Computed values

Crystal	Space group	System	experiment	Functional	Remark	Result
LiNaS₂	P-6m2, hexagonal	-	-	HISS	-	lowest zone-center optical phonon frequency (negative if imaginary) 104.0 1/cm
BiScO₃	Cc, monoclinic	-	-	DFT (PBEsol)	without LO-TO splitting	highest-frequency Γ mode without LO–TO splitting 655 1/cm
zinc-blende ZnTe	-	under +0.75% shear between [110] and [001]	unstrained ZnTe (F-43m): thermal conductivity 0.18 W/(cm K) (300 K, lattice part)	DFT (r2SCAN)	-	mean phonon thermal conductivity κ_ph at a temperature of 300 K 20.17 W m-1 K-1; average κ_L at 300 K (isotopically pure) 21.13 W m-1 K-1
La5SbP4	Immm	-	-	DFT (PBEsol)	-	Debye temperature from elastic wave velocities 297.7 K
In₃Ru	P4₂/mnm, tetragonal	biaxial ε_∥ = +1%, (110) plane	-	HSE03	-	computed VBM–CBM gap 0.44 eV
Ag₂SiS₃	Cc, monoclinic	under 2 GPa pressure	-	hybrid DFT (HSE06)	-	computed VBM–CBM gap 2.60 eV
CaZnGa2	Cmcm	-	-	hybrid DFT (HSE06)	doubtful: it includes the strain energy of another functional's geometry	ΔE_f -0.36 eV atom⁻¹
TiWPtAl3	Amm2	-	-	PET-MAD-S 1.6 (machine-learned potential)	-	G_H 79.46 GPa; Young's modulus (Voigt–Reuss–Hill average) 204.3 GPa; ν_H 0.285; longitudinal sound velocity v_l (polycrystalline) 5.333 km s⁻¹; transverse elastic wave velocity in the polycrystal 2.922 km s⁻¹; Debye temperature from elastic wave velocities 392.4 K
V₂CIn	P6₃/mmc, hexagonal	-	-	DFT (PBEsol)	-	volume per atom 13.0 Å^3/atom
YBaF₅	P4/mmm, tetragonal	biaxial ε_∥ = -2.25%, (001) plane	-	SevenNet-l3i5 (machine-learned potential)	-	volume per atom 14.4 Å^3/atom
Pt₂Nb	I4/mmm, tetragonal	-	-	DFT (PBEsol)	-	near-Fermi-level density of states (DOS, window half-width ≈ 0.2 eV) 0.480 states/eV per atom; avg. Fermi velocity v_F 4.661 10⁵ m/s; G_H 70.15 GPa; Young's modulus (Voigt–Reuss–Hill average) 193.2 GPa; elastic stiffness constant C11 303.3 GPa; elastic stiffness constant C12 283.3 GPa
SrCaAuSb	F-43m	-	-	DFT (PBEsol)	-	bulk modulus K 47 GPa
B2 cobalt aluminide	Pm-3m, cubic	under +1.2% shear between [110] and [001]	-	DFT (PBEsol)	-	near-Fermi-level density of states (DOS, window half-width ≈ 0.2 eV) 0.484 states/eV per atom; avg. Fermi velocity v_F 3.094 10⁵ m/s; total energy per atom referenced to zero strain 0.779 meV atom⁻¹; τ 1.844 GPa
AuRb₂H₅	I4mm, tetragonal	biaxial ε_∥ = +3.6%, (001) plane	-	hybrid DFT (HSE06)	-	computed VBM–CBM gap 2.63 eV
Ag₄Pd₂Ca	I4/mmm, tetragonal	-	-	DFT (PBEsol)	-	elastic stiffness constant C33 192.0 GPa; elastic stiffness constant C44 27.07 GPa; ν_H 0.362; longitudinal sound velocity v_l (polycrystalline) 4.103 km s⁻¹; transverse elastic wave velocity in the polycrystal 1.906 km s⁻¹; Debye temperature from elastic wave velocities 244.1 K
Al₄Ga₃InLa₂Ba₂	I4mm, tetragonal	-	-	PBEsol+D3	-	volume per atom 25.3 Å^3/atom
vanadium monoselenide	P6₃/mmc, hexagonal	biaxial ε_∥ = -0.8%, (0001) plane	-	hybrid DFT (HSE06)	not the ground state	largest local magnetic moment (spin contribution) 2.732 Bohr magnetons; total energy per atom referenced to zero strain 1.198 meV atom⁻¹; mean in-plane stress σ_∥ (positive = tensile) -1.244 GPa
Ga₄CO₄	I-4, tetragonal	-	-	DD-PBE0+SOC	-	computed VBM–CBM gap 4.18 eV
W₂OF₈	C2/m, monoclinic	-	-	DFT (LDA)	-	near-Fermi-level density of states (DOS, window half-width ≈ 0.4 eV) 0.490 states/eV per atom
VNbO₅	P2₁/m, monoclinic	-	-	LDA+U	doubtful	conduction-band effective mass 1.17 m_0
PtAu4	I4/m	-	-	EAM (force field)	without LO-TO splitting	highest-frequency Γ mode without LO–TO splitting 130 1/cm
In₂Sc₄Y₂PN	I4/mmm, tetragonal	-	-	hybrid DFT (HSE06)	-	volume per atom 21.9 Å^3/atom
Hg₃MgS₄	I-42m, tetragonal	-	-	DFT (r2SCAN)	-	lowest zone-center optical phonon frequency (negative if imaginary) 25.53 1/cm
Ru₃Si	Fm-3m, cubic	-	-	DFT (PBEsol)	-	volume per atom 13.2 Å^3/atom
Sc2RhSn	P4/mmm	-	-	PBEsol+DMFT	-	computed VBM–CBM gap 0.00 eV
ZrTiSe2Te2	P3m1	-	-	rVV10	-	ΔE_f -0.96 eV atom⁻¹
Pb₄Se₃Te	Imm2, orthorhombic	-	-	MACE-MPA-0 (machine-learned potential)	doubtful: it relaxed to a cell whose proportions differ from the given one's by over 8%	ΔE_f -0.44 eV atom⁻¹
PtPd₃Sc₂	R-3m, rhombohedral	keeping the Sc₂Co₃Pt lattice	-	PBEsol+SOC	-	near-Fermi-level density of states (DOS, window half-width ≈ 0.2 eV) 0.662 states/eV per atom
Ba3SrTaNbO9	P3m1	-	-	DFT (LDA)	doubtful: the cell and its end members may not have kept one structure	energy of mixing ΔE_mix (reference states: Ba₃SrTa₂O₉ and Ba₃SrNb₂O₉, both in space group P-3m1) -0.141 meV atom⁻¹
InZr₂N	R-3m, rhombohedral	-	-	MACE-MPA-0 (machine-learned potential)	-	lowest zone-center optical phonon frequency (negative if imaginary) 86.58 1/cm
zirconium monoarsenide	R3m, rhombohedral	-	ZrAs (P63/mmc): volume 20.16 Å³/atom (diffraction)	MS1	-	volume per atom 20.3 Å^3/atom
Sn₃CdO₄	Amm2, orthorhombic	-	-	PBEsol+D3(BJ)	doubtful: it includes the strain energy of another functional's geometry	ΔE_f -1.27 eV atom⁻¹